First-principles data

At the BLYP level, tetragonal platinum fluoride PtF4 in I4_1md (uniaxial strain ∥ [110]: -0.75%) shows a volume of 14 Å3/atom. In experiments on unstrained PtF4 (Fdd2), the volume is 12.71 Å³/atom (293 K, diffraction).
At the vdW-DF-cx level, rhombohedral Ba2IKO6 in R-3 (uniaxial strain ∥ [11-20]: +1.6%) shows an average electron effective mass of 0.57 m₀.
At the PET-OMat-S (machine-learned potential) level, VNi in P4/mmm shows a volume of 12 Å3/atom.
According to PBEsol, PbCd3Se2S2 in P1 (P1 order with 50% unlike pairs) has a formation energy from the elements of -0.5 eV/atom.
At the LDA level, TiMnAs in P-62m (spins 120° order) shows a largest atomic spin magnetic moment of 0.953 μB and an E − E(FM start) of -22.45 meV per Mn atom.
According to N12, monoclinic intermetallic Co5Fe2 in C2/m (remark: doubtful: it includes the strain energy of another functional's geometry) has a formation energy from the elements of 0.0 eV/atom.
According to MACE-MPA-0 (machine-learned potential), trigonal intermetallic Co3FeNi2 in P3m1 has a formation energy from the elements of 0.0 eV/atom.
At the r²SCAN+rVV10 level, rhombohedral C2SiSn in R3m (lattice fixed to that of GeSiC2) shows a density of electronic states g(E) within roughly 0.2 eV on either side of the Fermi level of 0.100 states/eV per atom.
According to rev-vdW-DF2, trigonal Pt4S7Se3Ta in P3m1 (under +6.75% shear between [1-100] and [0001]) has a density of electronic states g(E) within roughly 0.4 eV on either side of the Fermi level of 0.252 states/eV per atom, a strain energy of 2.719 meV/atom and a shear stress τ of -0.164 GPa.
At the r²SCAN-L level, trigonal AsHfSbTi in P3m1 (P3m1 ordering, 38% unlike pairs) (remark: doubtful: it includes the strain energy of another functional's geometry) shows a total-energy difference E − E(ordered P63mc) of -96.52 meV/atom.
According to PBEsol+DMFT, hexagonal AsC2Mn4Ni in P-6m2 (+1.6% biaxial strain parallel to (11-20)) has a largest screened d-shell local moment in the paramagnetic phase of 1.975 μB and a max. d-shell μ_inst of 2.612 μB.
According to LDA, C6F6 in P21/c has a volume of 11 Å3/atom. Experimentally, C6F6 (I41/a) has a volume of 12.62 Å³/atom (125 K, diffraction).
According to MACE-MPA-0 (machine-learned potential), orthorhombic Ge2N2O in Imm2 (-1% biaxial strain parallel to (100)) has a strain energy of 1.509 meV/atom and a half-trace of the in-plane stress tensor (compression negative) of -1.755 GPa.
At the PBEsol level, trigonal strontium nickel platinum oxide Sr2NiPtO6 in P-3m1 (lattice fixed to that of Ba2NiPtO6) (remark: doubtful) shows a hole eff. mass (directional harmonic avg.) of 2.768 m₀.
According to EAM (force field), orthorhombic intermetallic FeCo4Cu3 in Pmmm has a polycrystalline shear modulus in the Voigt-Reuss-Hill approximation of 56.07 GPa, a polycrystalline Young's modulus (Hill) of 148.8 GPa, a Poisson's ratio νH in the Hill approximation of 0.327, a polycrystalline P-wave velocity of 4.988 km/s, a speed of sound (shear waves, polycrystal) of 2.532 km/s and a Debye temperature from elastic constants of 374.9 K.
According to PBEsol, tetragonal strontium rhodium copper antimonide Sr2Rh4CuSb3 in P-4m2 has a formation energy from the elements of -0.6 eV/atom.
According to HSE06, monoclinic As2Ba3In2P2 in Cm (+1.5% biaxial strain parallel to (001)) (remark: doubtful: the result may have an error that comes from the set-up or the analysis) has an εzz (z normal to the (001) plane) of 2.027 %.
At the MS-PBEl level, orthorhombic intermetallic SrAuIn in Pnma (+2.25% biaxial strain parallel to (001)) shows a density of electronic states g(E) within roughly 0.4 eV on either side of the Fermi level of 0.497 states/eV per atom.
According to r2SCAN, tetragonal intermetallic Pt6AgAu in P4/mmm (-1.5% biaxial strain parallel to (001)) has an εzz (z normal to the (001) plane) of 2.118 %.
At the evGW@r²SCAN level, rhombohedral mercury aluminum selenide Hg3Al2Se6 in R3 shows a computed energy band gap of 1.7 eV.
According to rev-vdW-DF2, trigonal Ge2SeTe3Zn2 in P3m1 has a formation energy from the elements of -0.1 eV/atom.
At the PBEsol level, orthorhombic intermetallic Sc2TaCo in Imm2 shows a bulk modulus of 104 GPa.
According to HSE06, Cd4Hg2SeSTe4 in C222 (+1% biaxial strain in the (001) plane) has a volume of 33 Å3/atom.
At the r2SCAN level, tetragonal intermetallic Ta3Co2 in I4/mmm shows a volume of 15 Å3/atom.
According to r2SCAN, trigonal Hg5S2Te4Zn in P3m1 (uniaxial strain ∥ [1-100]: +1%) has a unit-cell edge length a of 4.475 Å, a unit cell dimension c of 21.75 Å, a crystal density of 7.287 g/cc, an average nearest-neighbor distance of 2.648 Å, a minimum first-shell distance around Hg of 2.543 Å and a maximum first-shell bond length around mercury of 2.832 Å.
According to AM05, orthorhombic intermetallic AuCu3 in Pmm2 has a volume of 13 Å3/atom. Experiment gives AuCu3 (Pm-3m) a volume of 13.08 Å³/atom (diffraction).
At the PBEsol level, cubic As4Si3 in P-43m (uniaxial strain ∥ [111]: -1.5%) shows a computed energy band gap of 0.2 eV.
At the PBEsol level, trigonal francium silver sulfide FrAg3S2 in P-3m1 shows a bulk modulus of 13 GPa.
According to PET-OMat-S (machine-learned potential), NaCl-type NNp has a formation energy from the elements of -1.2 eV/atom. In experiments on it, the formation enthalpy is -305 kJ/mol, or -1.58 eV/atom (298.15 K, assessed value, from vaporisation data near 2000 K, vapour pressure measurements).
According to PBEsol, Sr2Fe2O5 in Pbcm (+0.8% uniaxial strain along [010]) has a density of electronic states g(E) within roughly 0.4 eV on either side of the Fermi level of 0.442 states/eV per atom, a degree of spin polarisation around EF of -37.21 %, a largest atomic spin magnetic moment of 3.359 μB, a strain energy of 0.249 meV/atom and a uniaxial stress (tension positive) of 0.860 GPa. Experimentally, unstrained Sr2Fe2O5 (Pnma) has an ordered moment of 4.5 μB (for Fe, 77 K).
At the HSE06+BSE level, tetragonal GeO8Zr3 in I-42m shows a binding energy Eb of the lowest-energy direct exciton of 0.562 eV, a lowest bright exciton energy of 5.554 eV and a refractive index at 589 nm including excitonic effects of 2.232.
According to MACE-MPA-0 (machine-learned potential), monoclinic GeSc6Se2Te3 in C2/m (lattice fixed to that of Y6GeTe3Se2) has a polycrystalline shear modulus in the Voigt-Reuss-Hill approximation of 24.47 GPa, a polycrystalline Young's modulus (Hill) of 58.93 GPa, a Poisson's ratio νH in the Hill approximation of 0.204, a polycrystalline P-wave velocity of 3.817 km/s, a speed of sound (shear waves, polycrystal) of 2.327 km/s and a Debye temperature from elastic constants of 254.9 K.